First-principles data

compound & symmetry & system & method & remark & result & experiment \\
\hline
rhombohedral LaLiSTe & R-3m & - & DFT-PBEsol & without LO-TO splitting & highest-frequency Γ mode without LO–TO splitting 307 cm^-1 & - \\
SrAg2GaSn & Imm2 & - & DFT-r2SCAN & - & density of states within about 0.2 eV of the Fermi energy 0.451 states/eV per atom; Hill shear modulus 22.65 GPa; VRH-averaged elastic modulus E 60.19 GPa; Hill-averaged Poisson ratio 0.329; polycrystalline longitudinal sound velocity 3.573 km/s; polycrystalline transverse sound velocity 1.806 km/s & - \\
trigonal NaLiZrF$_6$ & P312 & - & r²SCAN+D3(BJ) & - & static ε$_r$ 8.0 & - \\
Hg4ZnSe2Te3 & Imm2 & +4.5% shear strain between [001] and [010] & Stillinger-Weber (force field) & - & elastic strain energy 4.106 meV atom⁻¹; τ 0.972 GPa & - \\
cubic Mg$_6$TiO$_8$ & Fm-3m & uniaxially strained by +1.5% along [001], zero transverse strain & LDA+U & - & calculated bandgap 4.20 eV & - \\
rhombohedral NaFeO$_3$ & R-3c & - & DFT-HSE06 & not the ground state & lowest zone-center optical phonon frequency (negative if imaginary) -425.9 cm^-1 & - \\
trigonal Hf$_2$TiNbN$_4$ & P3m1 & - & DFT-HSE06 & doubtful: it includes the strain energy of another functional's geometry & heat of formation -1.57 eV per atom & - \\
orthorhombic Cs$_2$AuAs & Cmcm & under 2 GPa pressure & DFT-HSE06 & - & calculated lowest direct band-gap energy E$_{dir}$ 1.474 eV & - \\
tetragonal MgZn$_4$S$_5$ & I-4 & - & DFT-PBEsol & without LO-TO splitting & highest-frequency Γ mode without LO–TO splitting 359 cm^-1 & - \\
K2In2SiGe3O12 & P1 & - & r²SCAN+D3(BJ) & doubtful: it includes the strain energy of another functional's geometry & heat of formation -2.13 eV per atom & - \\
SrRuTeO6 & P312 & -2.4% uniaxial strain along [0001] & r²SCAN+SOC & - & total magnetic moment per atom 0.22 μB per atom & - \\
tetragonal SrAuSn & P4/nmm & - & BEEF-vdW & - & average volume per atom 29.9 Å3/atom & SrAuSn (Pnma): volume 25.91 Å³/atom (diffraction) \\